| crystal | symmetry | case | functional | remark | result | experiment |
|---|---|---|---|---|---|---|
| K2HgBr4 | C2/m | - | HSE06 | - | calculated Eg 2.90 eV | - |
| Ga2In3P4Sb | R3m, No. 160 | - | r²SCAN | - | ΔHf -0.30 eV atom⁻¹ | - |
| half-Heusler PtHfGe | - | +1.2% [001] uniaxial strain | LDA | without LO-TO splitting | ω_max(Γ) 187 1/cm | - |
| Pt8Co | I4/mmm, No. 139 | ε_biax = +1.5% in the (001) plane | SevenNet-0 (machine-learned potential) | - | atomic volume 15.4 Å3/atom | - |
| Ba8Ge2AsP | I4/mmm, No. 139 | - | PET-MAD-S 1.6 (machine-learned potential) | - | Hill-averaged shear modulus GH 12.19 GPa; E_VRH 31.77 GPa; maximum phonon frequency at Γ (simulation cell) 167.4 1/cm; E_mix (ref. Ba4GeP and Ba4GeAs, both P4/mmm) 0.652 meV/atom; VRH Poisson's ratio 0.303; longitudinal sound speed in the polycrystalline material 3.074 km/s | - |
| Al2GeS | I-42d, No. 122 | - | PBEsol+D3(BJ) | doubtful: it includes the strain energy of another functional's geometry | ΔHf -0.39 eV atom⁻¹ | - |
| HgCs2IBr3 | Immm, No. 71 | - | mBEEF | - | atomic volume 44.0 Å3/atom | - |
| SnCdPb2Te4 | R3m, No. 160 | - | LDA | - | frequency of the lowest Γ-point optical mode (negative values denote imaginary frequencies) 43.97 1/cm | - |
| ordered Hf0.5Zr0.5O2 | Cmmm, No. 65 | ε_biax = +1% in the (100) plane | r²SCAN | - | E_strained − E_unstrained 4.180 meV/atom; mean in-plane stress (negative in compression) 5.501 GPa | - |
| Al3Ga2P4As | Imm2, No. 44 | ε_biax = +2.4% in the (010) plane | SevenNet-0 (machine-learned potential) | - | E_strained − E_unstrained 10.14 meV/atom; mean in-plane stress (negative in compression) 3.182 GPa | - |
| AlScCs2Te4 | C2, No. 5 | - | DD-RSH-CAM | - | calculated smallest direct gap 3.700 eV | - |
| AuVTi2 | P4_2/mmc, No. 131 | - | r²SCAN | without LO-TO splitting | ω_max(Γ) 356 1/cm | - |
| ZnW4GeC2 | P-6m2, No. 187 | - | r²SCAN | - | atomic volume 13.2 Å3/atom | - |
| TiZnAg2S4 | I-4, No. 82 | - | PBEsol | - | electron effective mass m* 0.78 mₑ | - |
| Au4AgBa2Sb3 | P-4m2, No. 115 | - | PBEsol | - | ΔHf -0.59 eV atom⁻¹ | - |
| NiCu7 | Fm-3m | - | PET-OMat-S (machine-learned potential) | - | longitudinal sound speed in the polycrystalline material 5.017 km/s; speed of sound (shear waves, polycrystal) 2.487 km/s; Debye temperature from elastic constants 366.9 K | - |
| Ga2BP3 | Imm2, No. 44 | lattice parameters set to Al2BP3 values | LDA | - | calculated Eg 0.68 eV | - |
| In2Cu6N | Fm-3m, No. 225 | - | r2SCAN+SOC | - | atomic volume 13.2 Å3/atom | - |
| Ca2LaTaO6 | P21/c | - | HSE06 | - | calculated Eg 5.48 eV | - |
| In | I4/mmm | +1.6% uniaxial strain along [110] | PBEsol | - | atomic volume 25.7 Å3/atom | unstrained In (I4/mmm): volume 26.02 Å³/atom (diffraction) |
| Pt3Ti2ZrSi3 | P3m1, No. 156 | +2% equibiaxial strain in (0001), other strain components zero | mBJ | - | calculated smallest direct gap 1.513 eV | - |
| BiMg2SrSb | Cmcm, No. 63 | - | Hartree-Fock | doubtful: the cell and its end members may not have kept one structure | E_mix (ref. SrMg2Bi2 and SrMg2Sb2, both I4/mmm) 0.954 meV/atom | - |
| HfTiS4 | C2/c | - | rVV10 | - | atomic volume 21.2 Å3/atom | - |
| Pb3Ge5 | Amm2, No. 38 | ε_biax = +2.25% in the (010) plane | r²SCAN | - | atomic volume 30.2 Å3/atom | - |
| LuHCl | R-3m | - | r2SCAN+D3(BJ) | - | frequency of the lowest Γ-point optical mode (negative values denote imaginary frequencies) 66.75 1/cm | - |
| Fe3Ge | Pm-3m, No. 221 | -2% [111] uniaxial strain | LDA | - | magnetic moment 1.54 Bohr magnetons per atom | unstrained Fe3Ge (cubic L1_2 (ε1), Pm-3m): saturation moment per atom 1.65 μB (0 K) |
| CuV5 | Cmmm, No. 65 | - | PBEsol | - | frequency of the lowest Γ-point optical mode (negative values denote imaginary frequencies) 154.8 1/cm | - |
| V2Nb | Fd-3m, No. 227 | - | PBEsol | - | calculated Eg 0.00 eV | - |
| AuRb3Cl2 | Immm, No. 71 | - | HSE06 | - | calculated Eg 3.76 eV | - |
| matlockite-type BaFCl | - | - | HSE12s | - | atomic volume 23.3 Å3/atom | volume 23.56 Å³/atom (diffraction) |
| RuTa5 | Cmmm, No. 65 | - | r2SCAN+SOC | - | atomic volume 17.1 Å3/atom | - |
| ZrZnGa2 | P4/mmm | - | optB88-vdW | - | average DOS within approximately ±0.2 eV of the Fermi level 0.272 states/eV per atom; mean carrier speed at the Fermi energy 8.222 10⁵ m/s | - |